First-principles data

formula	space group	case	functional	result	experiment
Ag2HgSnS2Se2	C2	Cl substituting for Se, 1 in 8	PET-OMAD-S (machine-learned potential)	substitution energy -0.27 eV	-
CaAuGa6	P4/mmm	Cu_Au center, 1 out of 4	MACE-MPA-0 (machine-learned potential)	substitution energy 0.35 eV	-
Pb5S2SeTe2	C2	-	LAK	calculated widest gap near the Fermi level 0.911 eV; calculated gap between filled and empty levels 0.911 eV	-
KAg2VO4	I-42m	-	mBEEF	calculated smallest direct gap 1.923 eV	-
CdSe	C2	-	bond-order (force field)	volume 25.0 Å³/atom	CdSe (P63mc): volume = 28.05 Å³/atom (diffraction)
ZrHf3TaCo	Imm2	-	PBEsol	volume 18.8 Å³/atom	-
ScPd4As2	P42/mnm	(001) surface, 4.0 Å film	r2SCAN	surface energy 1.15 J/m2	-
Mn2AlSi	P4/mmm	(110) surface, 8.1 Å film	HSE06	density of states within about 0.2 eV of the Fermi level 0.426 states/eV per atom; spin polarisation near the Fermi level -44.75 %; largest spin moment on one atom 3.770 μB	-